GW (G0W0@PBE) predicts that HfTiO4 [P-4m2] has a theoretical VBM–CBM gap of 3.90 eV. Experimentally, HfTiO4 (orthorhombic, Pbcn) has an optical gap of 3.42 eV (film, annealed, indirect allowed transition, XPS Hf:Ti 0.38:0.62, optical absorption).
PBE+D3(BJ) gives orthorhombic WMo2VS8 [Pmm2] a density of electronic states g(E) within roughly 0.4 eV on either side of the Fermi level of 0.245 states/eV per atom.
AM05 gives hexagonal magnesium monosulfide [P63mc] an atomic volume of 23.3 A^3/atom. Experimentally, MgS (Fm-3m) has a volume of 17.61 Å³/atom (diffraction).
PBE gives δ-molybdenum mononitride [P63mc] ((0001) biaxial strain, ε = -0.5%) a density of electronic states g(E) within roughly 0.4 eV on either side of the Fermi level of 0.413 states/eV per atom, a strain energy of 0.934 meV per atom and an average in-plane stress (tensile positive) of -2.971 GPa.